- CdHgSe₂ (cadmium mercury selenide) (Fd3̄m, cubic): DFT (r2SCAN) D(E) averaged from about 0.4 eV below to about 0.4 eV above E_F 0.377 states/eV per atom, ΔE relative to the P4/mmm configuration 17.38 meV atom⁻¹
- CrBiTe₂ (chromium bismuth telluride) (R3̄m, rhombohedral), at 3 GPa: DFT-PBEsol D(E) averaged from about 0.4 eV below to about 0.4 eV above E_F 0.488 states/eV per atom
- Fe₂B (iron boride) (I4/mcm, tetragonal), spins parallel: PBEsol+SOC D(E) averaged from about 0.4 eV below to about 0.4 eV above E_F 0.868 states/eV per atom, largest local spin magnetic moment μ_spin 1.708 μ_B, maximum absolute local orbital moment 0.039 μ_B [measured: Fe2B (tetragonal CuAl2-type, I4/mcm): ordered moment 1.9 μB (for Fe)]
- Zr₅Ge₃ (zirconium germanide) (P6₃/mcm, hexagonal), +2% biaxial strain in the (0001) plane: DFT (r2SCAN) D(E) averaged from about 0.4 eV below to about 0.4 eV above E_F 0.490 states/eV per atom, E_strained − E_unstrained 15.16 meV atom⁻¹, average in-plane stress (tensile positive) 5.982 GPa
- Ru₂VO₆ (ruthenium vanadium oxide) (P4₂/mnm, tetragonal), on the lattice of Ta2VO6: hybrid DFT (HSE06) D(E) averaged from about 0.4 eV below to about 0.4 eV above E_F 0.384 states/eV per atom
- V2Ni5Pd5 (Pmmm): DFT (LDA) D(E) averaged from about 0.4 eV below to about 0.4 eV above E_F 1.138 states/eV per atom
- TaMnSe₅ (tantalum manganese selenide) (P2₁/m, monoclinic), -0.75% uniaxial strain along [010]: r2SCAN+rVV10 (remark: not the ground state) D(E) averaged from about 0.4 eV below to about 0.4 eV above E_F 0.280 states/eV per atom, DOS spin polarization near E_F 64.10 %, largest local spin magnetic moment μ_spin 3.779 μ_B
- Sn₅Se₆ (tin selenide) (R3̄m, rhombohedral), +2% biaxial strain in the (0001) plane: rev-vdW-DF2 D(E) averaged from about 0.4 eV below to about 0.4 eV above E_F 0.461 states/eV per atom, E_strained − E_unstrained 2.791 meV atom⁻¹, average in-plane stress (tensile positive) 0.836 GPa
- Nb-Fe-Co compound NbFe₂Co₈ (C2/m, monoclinic): BEEF-vdW D(E) averaged from about 0.4 eV below to about 0.4 eV above E_F 1.071 states/eV per atom, DOS spin polarization near E_F -42.54 %, largest local spin magnetic moment μ_spin 2.471 μ_B
- WReS₂Te₂ (P3̄m1, trigonal): BEEF-vdW D(E) averaged from about 0.4 eV below to about 0.4 eV above E_F 0.390 states/eV per atom
- Hf₃TiRh₄Si₄ (hafnium titanium rhodium silicide) (Cc, monoclinic): DFT-PBEsol D(E) averaged from about 0.4 eV below to about 0.4 eV above E_F 0.639 states/eV per atom, ΔE relative to the Pm configuration 1.416 meV atom⁻¹
- La-Pd-Sn compound LaPdSn₄ (Cmcm, orthorhombic): DFT-PBEsol D(E) averaged from about 0.4 eV below to about 0.4 eV above E_F 0.492 states/eV per atom
- Ti₄CoSe₈ (titanium cobalt selenide) (C2/m, monoclinic): hybrid DFT (HSE06) D(E) averaged from about 0.4 eV below to about 0.4 eV above E_F 0.252 states/eV per atom, DOS spin polarization near E_F -32.99 %, largest local spin magnetic moment μ_spin 2.031 μ_B
- V-Zn-Hg-Ga compound VZnHgGa (Pmmm, orthorhombic): DFT (r2SCAN) D(E) averaged from about 0.4 eV below to about 0.4 eV above E_F 0.456 states/eV per atom
- Sc4PSeS2 (Imma), Imma order with 62% unlike pairs: TASK D(E) averaged from about 0.4 eV below to about 0.4 eV above E_F 0.442 states/eV per atom
- WMo₄Ge₃ (tungsten molybdenum germanide) (I4/mcm, tetragonal): BEEF-vdW D(E) averaged from about 0.4 eV below to about 0.4 eV above E_F 0.707 states/eV per atom